Calculated properties

[PBEsol] AlGaScN3 in I4mm, ε_biax = -2% in the (001) plane: lowest zone-centre optic mode frequency (negative when imaginary) = 160.8 cm-1
[GLLB-SC] C in Fd-3m, -3% uniaxial strain along [001], other dimensions held: calculated lowest direct band-gap energy E_dir = 6.302 eV [measured: unstrained C (diamond, Fd-3m): smallest direct gap 7.35 eV]
[LDA] Sn4CsAs3 in P4/mmm: mass per unit volume = 5.705 g cm⁻³, mean distance to the closest neighbouring atom = 2.979 Å, lattice constant a = 4.861 Å, unit cell dimension c = 10.25 Å, mean bond length between the Sn site and its 8 nearest neighbours = 3.168 Å
[SevenNet-l3i5 (machine-learned potential)] PdAg2GeO4 in I-4m2: lowest zone-centre optic mode frequency (negative when imaginary) = -315.1 cm-1
[PBEsol] HgAgN in P-6m2 (remark: doubtful: the cell is unstable against strain in DFT): elastic stiffness c11 = 84.81 GPa, elastic stiffness c12 = 101.4 GPa, elastic stiffness c13 = 51.51 GPa, elastic stiffness c33 = 240.9 GPa, elastic stiffness c44 = 10.48 GPa
[PBE] VHfO4 in P21/c (remark: doubtful: the average over energy may be far from the value at the Fermi level itself, and can even change the other way): DOS within ~0.4 eV of E_F = 0.418 states/eV per atom
[r2SCAN] MgP2TiS6, sheet (remark: not the ground state): highest spin moment of any atom = 1.359 μ_B
[PBEsol] YRu3GaBi in P-6m2: DOS within ~0.2 eV of E_F = 1.095 states/eV per atom, highest spin moment of any atom = 0.231 μ_B
[AM05] NbGeSb in P4/nmm, uniaxial strain ∥ [110]: +3%: DOS within ~0.2 eV of E_F = 0.292 states/eV per atom
[PBE+D3(BJ)] lead dihydride in P42/mnm, under 16 GPa: DOS within ~0.2 eV of E_F = 0.131 states/eV per atom
[PBE] NaLiNb2O6 in R3, -1% biaxial strain in the (10-10) plane: ΔE vs. the undeformed cell = 1.650 meV/atom, average in-plane stress (tensile positive) = -1.983 GPa
[r2SCAN] Al2PtNb in I-4m2, at the lattice parameters of NbNiAl2: DOS within ~0.2 eV of E_F = 0.797 states/eV per atom, average Fermi velocity = 3.154 10⁵ m/s
[PBE] alpha-aluminum hydride, ε_biax = -0.8% in the (0001) plane (remark: without LO-TO splitting): highest Γ-point phonon frequency = 1979 cm-1
[PET-OMat-S (machine-learned potential)] Pt3Fe3Co2 in P-4m2: ΔH_f = -0.12 eV/atom
[PBEsol] Ti2InN in P63/mmc: DOS within ~0.2 eV of E_F = 0.564 states/eV per atom
[PBEsol] Gd2AlGaO6 in Cm: electron effective mass = 0.42 m_0
[PBEsol] AlTiNbC in P3m1: ΔH_f = -0.69 eV/atom
[r2SCAN] MoSeTe in P-3m1 (remark: doubtful: it includes the strain energy of another functional's geometry): ΔH_f = -0.49 eV/atom
[PBE] In2Ni5V4Tm in P4/mbm: ΔH_f = -0.08 eV/atom
[r2SCAN] ordered Ta0.5Nb0.5C in P-6m2, ε_biax = +2.25% in the (10-10) plane (remark: doubtful: it includes the strain energy of another functional's geometry): ΔE vs. the undeformed cell = 12.42 meV/atom
[PBEsol] ZrTi3O8 in C222, +2.4% biaxial strain in the (100) plane, other dimensions held (remark: doubtful): hole conductivity effective mass (directional harmonic mean) = 2.898 m_0
[r2SCAN] ordered Ta3Ge0.5Si0.5 in Pm-3, +1% (110) biaxial strain, out-of-plane dimension fixed: DOS within ~0.2 eV of E_F = 0.982 states/eV per atom
[HSE06@PBE] Ga2TeSe in R3m, -1.5% biaxial strain in the (0001) plane: calculated bandgap = 1.02 eV [measured: GaTe0.5Se0.5 (alloy, monoclinic, C2/m): band gap 1.8 eV (nanostructure, photoluminescence)]
[PBEsol] In2SrBaAs2 in Pm, at the lattice parameters of BaSrAl2As2: mean distance to the closest neighbouring atom = 2.788 Å, mean bond length between the In site and its 3 nearest neighbours = 2.706 Å